Calculated properties

[DFT (r2SCAN)] WZrN (P4/nmm): near-Fermi-level density of states (DOS, window half-width ≈ 0.2 eV) = 0.842 states/eV per atom, direction-averaged Drude plasma frequency = 4.190 eV, ab-plane unscreened plasma frequency = 4.647 eV, c-axis Drude plasma frequency = 3.080 eV, orientation-averaged ρλ product = 9.922 10⁻¹⁶ Ω m², in-plane ρλ product = 8.338 10⁻¹⁶ Ω m²
[DFT (PBEsol)] rhombohedral germanium(II) telluride, pressure: 2 GPa: theoretical minimum vertical band gap = 0.276 eV
[DFT (PBEsol)] Al₂GaNAs₂ (I4̄m2): mean atomic volume = 17.6 Å^3/atom
[DFT (PBE)] zinc-blende GaAs (F-43m), -3% biaxial strain in the (111) plane: theoretical minimum vertical band gap = 0.329 eV [measured: unstrained GaAs (F-43m): band gap 1.43 eV (bulk)]
[DFT (PBEsol)] ordered Mg₀.₅Cd₀.₅S (P4̄m2), (001) biaxial strain, ε = +2% (remark: without LO-TO splitting): highest Γ-point phonon frequency = 339 cm-1
[DFT (PBE)] ZnBeS₂ (P4̄m2), -3.6% uniaxial strain parallel to [001]: electron effective mass = 0.47 m0
[GW (G0W0@PBE)] rock-salt strontium monoselenide (Fm3̄m): theoretical energy gap = 3.48 eV [measured: band gap 3.81 eV (NaCl structure, 2 K, indirect, X-Gamma)]
[PET-OMat-S (machine-learned potential)] zinc monoxide (F4̄3m), (001) biaxial strain, ε = -0.75%: mean atomic volume = 12.3 Å^3/atom [measured: unstrained ZnO (P63mc): volume 11.90 Å³/atom (293 K, diffraction)]
[PBE+D3(BJ)+SOC] NiAs-type CuSn, (0001) biaxial strain, ε = +1.2%: near-Fermi-level density of states (DOS, window half-width ≈ 0.2 eV) = 0.317 states/eV per atom, average Fermi velocity = 11.17 10⁵ m/s, energy relative to the unstrained structure = 3.034 meV atom⁻¹, half-trace of the in-plane stress tensor (compression negative) = 2.201 GPa
[MEAM (force field)] copper, pressure: 3 GPa: mean atomic volume = 11.6 Å^3/atom [measured: Cu (Fm-3m) at ambient pressure: volume 11.58 Å³/atom (diffraction)]
[MACE-MPA-0 (machine-learned potential)] MoPt (Pmma), +2.25% biaxial strain in the (010) plane: mean atomic volume = 15.7 Å^3/atom
[DFT (PBEsol)] beryllium telluride (F4̄3m), (001) biaxial strain, ε = -0.8%: mean atomic volume = 21.8 Å^3/atom